crystal  symmetry  case  functional  remark  theoretical band-gap energy [eV]  observed
trigonal Hf3Zr3FeSe2 (hafnium zirconium iron selenide)  P31m  -  HSEsol  -  0.00  -
orthorhombic Ga2PAs  Pmc21  -  HSE03  -  1.57  GaP0.5As0.5 (alloy, F-43m): band gap = 2.05 eV
monoclinic Rb5Cl4I(100) slab  C2/m  13.6 Å film  LDA  -  2.92  -
cubic ThS2 (thorium sulfide)  Fm-3m  (110) facet, 11.7 Å film  HSE  -  2.60  -
monoclinic Bi2Sb2Se3Te3  P2/m  -  HSE06+D3  -  0.33  -
hexagonal YAuSi (yttrium gold silicide)  P-6m2  (11-20) facet, 4.3 Å film  r²SCAN  -  0.00  -
trigonal Ru-Rh-Co-Al compound RuRhCoAl  P3m1  -  r²SCAN  -  0.00  -
tetragonal LaRu2Ge2 (lanthanum ruthenium germanide)  I4/mmm  (100) facet, 6.4 Å film  HSE  -  0.00  -
MgSn7O8  Amm2  sheet, 1 layer  sX-LDA  -  3.12  -
tetrataenite (NiFe)  -  -  LDA  -  0.00  -
InAl2P2Sb  P3m1  (11-20) surface, 4.1 Å film  LDA  -  1.81  -
tetragonal Ni2C (nickel carbide)  I4/mcm  -  HSE  doubtful  0.00  -
tetragonal Ca-Mg-Cu compound CaMg2Cu4(100) slab  I4/mcm  7.7 Å film  r²SCAN  -  0.00  -
orthorhombic ZrRh8Sb2 (zirconium rhodium antimonide)  Immm  (001) facet, 6.1 Å film  HSE  -  0.00  -
monoclinic AgAuS2 (silver gold sulfide)  C2/m  (010) facet, 7.2 Å film  HSE  -  0.00  -
Ti2Nb2C3N  R-3m  (11-20) surface, 7.7 Å film  optB88-vdW  -  0.00  -
cubic GaFeMn2(110) slab  -  8.0 Å film  r²SCAN  -  0.00  -
Mn2Pt6Ni  Fmmm  (001) surface, 17.4 Å film  HSE  not the ground state  0.00  -
hexagonal Zr2N2Se(10-11) slab  P63/mmc  9.2 Å film  HISS  -  2.16  -
ScPt3Ga3  R-3  (10-11) surface, 11.0 Å film  LDA  -  0.00  -
trigonal TiCo2P2 (titanium cobalt phosphide)  P-3m1  -  HSE  -  0.00  -
orthorhombic Pt-Pd-Cu compound PtPd5Cu6(010) slab  Cmmm  6.3 Å film  HSE  -  0.00  -
rhombohedral CsBr3 (cesium bromide)  R-3m  (11-20) facet, 6.4 Å film  HISS+SOC  -  3.71  -
rhombohedral KGdS2 (potassium gadolinium sulfide)  R-3m  -  HISS  -  3.33  KGdS2 (R-3m): band gap = 3.76 eV (doped, band edge in photoluminescence excitation)